When monoclinic NaCa2CrCl8 in P2/m is calculated with HSE06, the calculated minimum direct band gap is 3.78 eV.

We ran HSE06 on NaGdW2O8 in I-4 and found that its calculated minimum direct band gap is 5.50 eV and its calculated electronic band gap Eg with SOC included is 5.37 eV.

We ran HSE06 on orthorhombic In3O3N in Ima2 and found that its calculated minimum direct band gap is 0.59 eV, its calculated electronic band gap Eg with SOC included is 0.60 eV and its calculated minimum direct band gap with spin-orbit coupling is 0.60 eV.

When MnSnGeO5 in C2/c is calculated with HSE06, the calculated minimum direct band gap is 3.29 eV and the calculated electronic band gap Eg with SOC included is 3.23 eV.

We ran HSE06 on trigonal Hg3ZrS2Cl6 in P-3m1 and found that its calculated minimum direct band gap is 4.13 eV, its calculated electronic band gap Eg with SOC included is 3.90 eV and its calculated minimum direct band gap with spin-orbit coupling is 4.10 eV.

We ran r2SCAN on YAgSeS in R-3m and found that its calculated minimum direct band gap is 2.06 eV.

When rhombohedral RbTaCl6 in R-3m is calculated with HSE06, the calculated minimum direct band gap is 3.86 eV, the calculated electronic band gap Eg with SOC included is 3.50 eV and the calculated minimum direct band gap with spin-orbit coupling is 3.71 eV.

When trigonal KTlIrF6 in P-31c is calculated with HSE06, the calculated minimum direct band gap is 2.10 eV.

We ran r2SCAN+rVV10 on Rb2MgCdCl6 in R-3m and found that its calculated minimum direct band gap is 4.33 eV.

We ran GW (G₀W₀@r2SCAN) on rhombohedral ordered Mg0.2Cd0.8S in R3m and found that its calculated minimum direct band gap is 2.69 eV, its Z factor at the valence band edge is 0.77, its quasiparticle weight at the conduction band minimum is 0.81, its calculated electronic band gap Eg with SOC included is 2.67 eV and its calculated minimum direct band gap with spin-orbit coupling is 2.67 eV.

We ran r2SCAN+rVV10 on orthorhombic Li3At2Cl in Imm2 and found that its calculated minimum direct band gap is 3.69 eV, its calculated electronic band gap Eg with SOC included is 3.00 eV and its calculated minimum direct band gap with spin-orbit coupling is 3.00 eV.

We ran HSE06 on C7H7ClCuNO2 in P21/c and found that its calculated minimum direct band gap is 2.58 eV and its calculated electronic band gap Eg with SOC included is 2.55 eV.

We ran HSE06 on orthorhombic SrLaAgTeSe2 in Cmcm and found that its calculated minimum direct band gap is 2.01 eV, its calculated electronic band gap Eg with SOC included is 1.83 eV and its calculated minimum direct band gap with spin-orbit coupling is 1.88 eV.

When CaY2RhO6 in P21/c is calculated with HSE06, the calculated minimum direct band gap is 1.68 eV.

We ran HSE06 on triclinic Mn6O7F5 in P1 and found that its calculated minimum direct band gap is 1.45 eV.

We ran HSE06 on monoclinic Co3Se2S2 in C2/m and found that its calculated minimum direct band gap is 1.02 eV.

When NiNb2O6 (columbite-type orthorhombic, Pbcn) is measured, the band gap is 2.2 eV. We ran HSE06 on tetragonal NiNb2O6 in P42/mnm and found that its calculated minimum direct band gap is 3.64 eV.

We ran r2SCAN+rVV10 on Hg3As2Br2 in P-1 and found that its calculated minimum direct band gap is 1.54 eV and its calculated electronic band gap Eg with SOC included is 1.03 eV.

We ran HSE06 on monoclinic Rb3HClF in P21/m and found that its calculated minimum direct band gap is 4.65 eV and its calculated electronic band gap Eg with SOC included is 4.53 eV.

When monoclinic KEu(SeO3)2 in C2/c is calculated with HSE06, the calculated minimum direct band gap is 2.43 eV.

Measurements on Li2O2 (P63/mmc) find an optical gap of 3.0 eV (powder, 295 K, UV/Vis diffuse reflectance). We ran HSE06 on Li2O2 in P42/mnm and found that its calculated minimum direct band gap is 5.82 eV and its calculated electronic band gap Eg with SOC included is 5.41 eV.

We ran HSE06 on monoclinic RbVP2O7 in P21/c and found that its calculated minimum direct band gap is 3.20 eV.

When Cs2CmCl8 in C2/m is calculated with HSE06, the calculated minimum direct band gap is 0.52 eV.

When monoclinic Ba3In2As4 in C2/m is calculated with r2SCAN+rVV10, the calculated minimum direct band gap is 0.45 eV.